Q: What does PBE give for half-Heusler LiGaSi?
A: The bulk modulus is 58 GPa.

Q: What does r²SCAN give for TaV2B2 (P4/mbm)?
A: The bulk modulus is 270 GPa.

Task: estimate the r²SCAN result for YFe2Ge2 (I4/mmm).
Answer: bulk modulus 113 GPa

Q: What does r²SCAN give for LuTiTaB6 (P6mm) (without spin polarization)?
A: The bulk modulus is 248 GPa.

Q: What does r2SCAN+rVV10 give for KCuO2 (Cmcm)?
A: The bulk modulus is 43 GPa.

Task: estimate the r2SCAN+U result for CrNbF6 (P-1).
Answer: bulk modulus 15 GPa

Q: What does r²SCAN give for V2Re3Ru2Al3 (P4mm) (no spin)?
A: The bulk modulus is 245 GPa.

Task: estimate the r2SCAN+U result for BeMnAlO4 (P2_12_12_1).
Answer: bulk modulus 203 GPa

Q: What does r²SCAN give for CsLiBr2 (P4/nmm)?
A: The bulk modulus is 16 GPa.

Q: What does r²SCAN give for Ti2VMnOs4 (I4/mmm)?
A: The bulk modulus is 272 GPa.

Q: What does r²SCAN give for LaAuZnGe (Cmcm) (no spin)?
A: The bulk modulus is 86 GPa.

Task: estimate the r²SCAN result for CaNi4P3 (P4/mmm).
Answer: bulk modulus 146 GPa

Task: estimate the PBE result for cristobalite-type boron orthophosphate.
Answer: bulk modulus 59 GPa
When BPO4 (I-4) is measured, the bulk modulus is 56 GPa (powder, high-pressure X-ray diffraction).

Task: estimate the r²SCAN result for Hf5TaOs3Cu (P4/nmm).
Answer: bulk modulus 191 GPa

Q: What does PBE give for ZrC (P63/mmc)?
A: The bulk modulus is 220 GPa.
Experiment gives ZrC (Fm-3m) a bulk modulus of 220 GPa (single crystal, 298 K).

Task: estimate the PBE result for V2SiS (P-6m2).
Answer: bulk modulus 164 GPa

Q: What does PBE give for AlB2-type ScZn2?
A: The bulk modulus is 78 GPa.

Q: What does r2SCAN+rVV10 give for Cu2CdSnTe4 (I-42m)?
A: The bulk modulus is 52 GPa.

Task: estimate the r²SCAN result for Ni3PtSi2 (P-62m) (without spin polarization).
Answer: bulk modulus 216 GPa

Q: What does r²SCAN give for TbIrBi (P6_3mc)?
A: The bulk modulus is 99 GPa.

Task: estimate the r²SCAN result for VCrBeB2 (P42/mnm).
Answer: bulk modulus 220 GPa

Q: What does r²SCAN give for HoAu3 (Pmmn)?
A: The bulk modulus is 119 GPa.

Task: estimate the r²SCAN result for Zr2TaB6 (P6/mmm).
Answer: bulk modulus 266 GPa

Q: What does PBE give for MoAl5 (P6_322)?
A: The bulk modulus is 120 GPa.

Task: estimate the r²SCAN result for MgTi3CN3 (Pm-3m).
Answer: bulk modulus 263 GPa

Task: estimate the r²SCAN result for cubic aluminium trifluoride.
Answer: bulk modulus 136 GPa
As measured, AlF3 (R-3c) has a bulk modulus of 53.06 GPa (powder, 295 K, diamond-anvil X-ray diffraction).

Q: What does r²SCAN give for CdSO4 (Cmcm)?
A: The bulk modulus is 63 GPa.

Task: estimate the PBE result for Ti3PO2 (Cmcm).
Answer: bulk modulus 172 GPa

Q: What does PBE give for LaAu2Ga (Cmcm)?
A: The bulk modulus is 86 GPa.

Task: estimate the r²SCAN result for Li2EuO2 (P-3m1).
Answer: bulk modulus 87 GPa

Q: What does r²SCAN give for Na3H2(BH4) (Cc)?
A: The bulk modulus is 16 GPa.

Task: estimate the r²SCAN result for TiRe2Al (Fm-3m).
Answer: bulk modulus 237 GPa